Simulation summary

With rVV10, we obtain for Fe2P-type dinickel phosphide a spin moment of Ni of 0.00 μB. Calculations on hexagonal Ni5 Pr1 (P6/mmm) with r2SCANh (remark: 4f moments left out) yield a spin moment of Ni of 0.65 μB. Calculations on Heusler Ni₂TiGa (Fm3̄m) with revTPSS yield a spin moment of Ni of 0.00 μB and a spin moment of Ti of 0.00 μB. Calculations on rutile-type nickel fluoride with BLYP yield a spin moment of Ni of 1.61 μB. When NiF2 (P42/mnm) is measured, the ordered moment is 2 μB (rutile, for Ni). With optB88-vdW, we obtain for cubic Al1 Ni2 Ti1 (Fm3̄m) a spin moment of Ni of 0.00 μB. With vdW-DF-cx, we obtain for perovskite MgNi₃C a spin moment of Ni of 0.00 μB. With PBEsol, we obtain for rhombohedral nickel(II) sulfide a spin moment of Ni of 0.00 μB. In experiments on NiS (phase not stated), the ordered moment is 1.7 μB (for Ni, antiferromagnetic phase, absolute moment). Calculations on Heusler Ni₂HfAl with revPBE yield a spin moment of Ni of 0.00 μB. With rev-vdW-DF2, we obtain for Ni3S4 (Fd-3m) a spin moment of Ni of 0.00 μB. Calculations on ilmenite nickel titanate with vdW-DF-cx yield a spin moment of Ni of 1.46 μB. Measurements on it find an ordered moment of 2.2 μB (trigonal, for Ni, 4.2 K). Calculations on cubic Al1 Ni2 Zr1 (Fm3̄m) with r2SCAN+D4 yield a spin moment of Ni of 0.00 μB. Calculations on Ni3TeO6 (R3) with MS2 yield a spin moment of Ni of 1.62 μB. Experimentally, Ni3TeO6 (R3) has an ordered moment of 1.93 μB (for Ni, taken as equal on the three Ni sites, at 1.5 K, by neutron diffraction, on a powder). Calculations on face-centered cubic nickel with MS2 yield a spin moment of Ni of 0.86 μB. In the lab, it shows an ordered moment of 0.6 μB (fcc, for Ni, 0 K, neutron diffraction). Calculations on Ni2MnIn (Fm-3m) with LAK yield a spin moment of Ni of 0.86 μB and a spin moment of Mn of 4.00 μB. As measured, it has an ordered moment of 0.34 μB (for Ni, 15 K, XMCD) and an ordered moment of 3.7 μB (for Mn, 15 K, XMCD).